crystal & symmetry & system & functional & remark & result & measured \\
\hline
Re2 S7 Se1 V2 & Pm, No. 6 & - & PBE+D3(BJ) & - & mean distance d_avg of the 6 nearest atoms from the Re site 2.436 Å & - \\
ordered Ge₀.₂₅Si₀.₇₅C & P3m1, No. 156 & -1.5% biaxial strain in the (0001) plane & HSE06@PBE & - & computed minimum direct band gap 4.383 eV & - \\
Cu2Cd3Sn3O8 & C2 & - & PBEsol & - & harmonic mean of the directional hole effective masses 1.156 m0 & - \\
zinc-blende Si₀.₅Ge₀.₅ & - & +1% biaxial strain in the (001) plane, other dimensions held & LDA & without LO-TO splitting & highest optical phonon frequency at Γ 404 cm^-1 & Si0.5Ge0.5 (diamond-type random alloy, Fd-3m): highest zone-centre phonon 490 cm⁻¹ (film, 300 K, Raman scattering) \\
Au1 Si3 Sr1 & I4mm, No. 107 & +2.25% biaxial strain in the (001) plane & PBEsol & doubtful & strain energy 8.528 meV per atom & - \\
KTiSe2 & R3m & -4.5% biaxial strain in the (0001) plane & AM05 & - & net magnetization 0.00 μB/atom & - \\
M'-yttrium tantalate & P2/c, No. 13 & +2.4% biaxial strain in the (001) plane, other dimensions held & PBEsol & - & nearest-neighbor distance averaged over all atoms 1.992 Å; minimum first-shell distance around Y 2.275 Å; largest Y–ligand distance in the first coordination shell 2.643 Å & - \\
Hg1 Pb1 S1 Se1 & Pmm2, No. 25 & at 4.5 GPa & PBEsol & - & largest Pb–ligand distance in the first coordination shell 2.867 Å; change in cell volume -9.308 % & - \\
α-beryllium chloride & Ibam, No. 72 & -2% biaxial strain in the (100) plane & r²SCAN+D3(BJ) & - & average electron effective mass 0.60 m0 & - \\
Co6 Ta1 W1 & P4/mmm, No. 123 & -2.4% uniaxial strain along [110] & PET-OMat-S (machine-learned potential) & - & strain energy 8.046 meV per atom; σ_uniaxial (tensile > 0) -9.366 GPa & - \\
vanadium pentoxide & P1̄, No. 2 & +1% biaxial strain in the (100) plane & PBE+D3(BJ) & doubtful & average electron effective mass 3.20 m0 & - \\
S4 Sn1 Zr1 & C2/m, No. 12 & - & PBE+D3(BJ) & - & volume per atom 22.4 Å³ per atom & - \\
ordered Mg₀.₅Hg₀.₅Se & P4̄m2, No. 115 & - & PET-OMAD-S (machine-learned potential) & - & volume per atom 27.4 Å³ per atom & - \\
Fe7Ru & P-6m2 & - & optB88-vdW & - & density of electronic states g(E) within roughly 0.2 eV on either side of the Fermi level 1.193 states/eV per atom & - \\
4H-gold & - & - & PBEsol & - & softest optical mode frequency at q = 0 (negative if unstable) 28.96 cm^-1 & - \\
ordered MoS₀.₂₅Se₁.₇₅ & Cm, No. 8 & +0.8% uniaxial strain along [010] & GFN1-xTB (tight binding) & doubtful: it relaxed to a cell whose proportions differ from the given one's by over 8% & volume per atom 20.1 Å³ per atom & - \\
As1 Ba4 Bi1 & Cmcm, No. 63 & - & WC & - & density of electronic states g(E) within roughly 0.4 eV on either side of the Fermi level 0.557 states/eV per atom & - \\
Mo3 S8 Ta1 & P6̄m2, No. 187 & on the lattice of Mo3VS8 & r²SCAN+rVV10 & doubtful & density of electronic states g(E) within roughly 0.4 eV on either side of the Fermi level 0.166 states/eV per atom & - \\
zinc-blende vanadium nitride & - & - & PW91 & not the ground state & density of electronic states g(E) within roughly 0.2 eV on either side of the Fermi level 1.132 states/eV per atom; average Fermi velocity 2.318 10⁵ m/s; near-E_F spin polarization 64.13 %; largest local magnetic moment (spin contribution) 1.031 μB; E − E(WC-type) 325.3 meV per atom & - \\
TiHf2TaSi4 & Pmmm & - & MACE-MPA-0 (machine-learned potential) & - & shear modulus (VRH average) 45.22 GPa; polycrystalline Young's modulus (Hill) 121.7 GPa & - \\
bct Sn & I4/mmm & - & LDA & - & Debye temperature derived from elastic moduli 151.9 K & Sn (I41/amd): Debye temperature 200 K (low-temperature value) \\
Ge6 Si1 Sn5 & P3m1, No. 156 & - & GFN1-xTB (tight binding) & - & volume per atom 27.5 Å³ per atom & - \\
Rh2CuAl2 & P3m1 & - & PBEsol & - & calculated density 7.279 g/cc; nearest-neighbor distance averaged over all atoms 2.463 Å; unit cell dimension a 4.098 Å; length of lattice vector c 5.072 Å; mean distance d_avg of the 11 nearest atoms from the Rh site 2.620 Å & - \\
B2 AlNi & Pm3̄m, No. 221 & - & SCAN & - & computed bandgap energy 0.00 eV & band gap 0 eV (CsCl structure, metallic, no gap) \\
beta-silicon nitride & - & +1% biaxial strain in the (0001) plane & PBEsol+D3(BJ) & - & volume per atom 10.6 Å³ per atom & unstrained Si3N4 (P63/m): volume 10.40 Å³/atom (295 K, diffraction) \\
O2 Sc1 Ta1 & Pnnm, No. 58 & - & PBE & - & density of electronic states g(E) within roughly 0.2 eV on either side of the Fermi level 0.302 states/eV per atom & - \\
Sn7C & P-43m & -1.5% biaxial strain in the (001) plane & PBE & without LO-TO splitting & highest optical phonon frequency at Γ 416 cm^-1 & - \\
manganese germanium nitride & P3m1, No. 156 & -2% biaxial strain in the (0001) plane & SevenNet-0 (machine-learned potential) & not the ground state & strain energy 3.717 meV per atom; mean biaxial stress (tension positive) -2.401 GPa & - \\
Hf5 N6 Zr1 & P2/m, No. 10 & +3.38% shear strain between [010] and [001] & SCAN & - & density of electronic states g(E) within roughly 0.4 eV on either side of the Fermi level 0.281 states/eV per atom & - \\
Pb3 S2 Se1 & I4/mmm, No. 139 & - & PBEsol & - & compression modulus 58 GPa & - \\
K1 O6 Y1 Zr2 & Amm2, No. 38 & - & MACE-MPA-0+D3(BJ) (machine-learned potential) & - & softest optical mode frequency at q = 0 (negative if unstable) -67.97 cm^-1 & - \\
Ge1 O8 Si1 Sn2 & Cmmm, No. 65 & - & HSE06@PBE & - & computed minimum direct band gap 3.283 eV & - \\